Simulation summary

KCoO<sub>2</sub> in I-42d by r2SCAN meta-GGA → magnetic moment 0.00 Bohr magnetons per atom
α-CsPbI<sub>3</sub> by rev-vdW-DF2 → V/N 49.7 Å^3/atom [measured: CsPbI3 (Pnma): volume 44.39 Å³/atom (293 K, diffraction)]
ZrNi<sub>5</sub> in P6/mmm by GGA-PBE → V/N 12.9 Å^3/atom
Tl<sub>2</sub>SiF<sub>6</sub> in Fm-3m by HSE06 hybrid DFT → calculated smallest direct gap 6.05 eV